DFT results

Ge$_2$TeSe in Pmc2$_1$
functional: r2SCAN+rVV10
volume: 26.1 Å³ per atom

CoNiSn in P63/mmc
functional: DFT (r2SCAN)
volume: 13.8 Å³ per atom
measured: volume = 12.76 Å³/atom (diffraction)

Ag$_{16}$Cd$_7$PdGe$_8$S$_{32}$ in P1
functional: r2SCANh
volume: 22.8 Å³ per atom

Ca4SnTe5 in P21/m
functional: DFT (r2SCAN)
volume: 35.1 Å³ per atom

TiPd5Au4 in Cmmm
functional: DFT (r2SCAN)
volume: 15.9 Å³ per atom

WTc$_2$Si in P4/mmm
functional: DFT (r2SCAN)
volume: 14.0 Å³ per atom

Zr2Ga6H in Fm-3m, no spin
functional: DFT (r2SCAN)
volume: 15.7 Å³ per atom

IrBe4Al in F-43m
functional: DFT (r2SCAN)
volume: 9.4 Å³ per atom

Ta2Mo2GaB4 in Immm
functional: DFT (r2SCAN)
volume: 11.2 Å³ per atom

Li2ZnF4 in Fd-3m
functional: DFT (r2SCAN)
volume: 10.1 Å³ per atom

CaSnF$_6$ in P4$_2$/m
functional: rev-vdW-DF2
volume: 13.5 Å³ per atom

Ni$_3$TeO$_6$ (nickel orthotellurate) in Ia-3
functional: DFT (r2SCAN)
volume: 10.7 Å³ per atom
measured: Ni3TeO6 (R3): volume = 10.37 Å³/atom (292 K, diffraction)

NiPtO$_3$ in P2$_1$/c
functional: r2SCAN+U
volume: 10.2 Å³ per atom

thiospinel Co$_2$MnS$_4$
functional: DFT (r2SCAN)
volume: 16.0 Å³ per atom

LuZrGa4 in I-4m2
functional: DFT (r2SCAN)
volume: 18.4 Å³ per atom

Bi$_3$AsO$_6$ in P2$_1$/m
functional: DFT (r2SCAN)
volume: 16.7 Å³ per atom

K$_2$AlNbO$_5$ in Ima2, NSP calculation
functional: DFT (r2SCAN)
volume: 13.8 Å³ per atom

Y$_2$OsPtAl$_2$ in Pmc2$_1$
functional: DFT (r2SCAN)
volume: 19.4 Å³ per atom

Bi$_2$MgTe$_4$ in Cmc2$_1$
functional: r2SCAN+rVV10
volume: 33.4 Å³ per atom

Li$_2$CdSnS$_4$ in C222$_1$
functional: r2SCAN+rVV10
volume: 23.5 Å³ per atom
measured: Li2CdSnS4 (Pmn21): volume = 22.48 Å³/atom (296 K, diffraction)

Al2TiSe4 in P-3m1
functional: r2SCAN+rVV10
volume: 23.6 Å³ per atom

RuGa$_2$ in Fddd
functional: DFT (r2SCAN)
volume: 14.0 Å³ per atom

Fe$_2$Ga in P6$_2$22
functional: DFT (r2SCAN)
volume: 12.5 Å³ per atom

Zn2NHF2 in No. 9
functional: DFT (r2SCAN)
volume: 13.1 Å³ per atom

RhAuSn2 in P21/m
functional: DFT (r2SCAN)
volume: 19.9 Å³ per atom

Pb$_{12}$HgZr$_{11}$O$_{36}$ in P1
functional: hybrid DFT (HSE06)
volume: 14.6 Å³ per atom

Mg$_2$Sn$_5$Te$_8$ in P-3m1
functional: DFT-PBEsol
volume: 32.1 Å³ per atom

Al$_2$Ge$_2$Te$_5$ in P-3m1
functional: r2SCAN+D4
volume: 30.3 Å³ per atom

BaTiF6 in R-3
functional: DFT (r2SCAN)
volume: 14.1 Å³ per atom

Cs$_2$UO$_4$ (cesium uranate) in I4/mmm
functional: r2SCAN+rVV10
volume: 20.2 Å³ per atom

ZnGaAlTiN$_4$ in Pc
functional: DFT (r2SCAN)
volume: 11.4 Å³ per atom

KNbO$_2$ in P-6m2
functional: DFT (r2SCAN)
volume: 12.6 Å³ per atom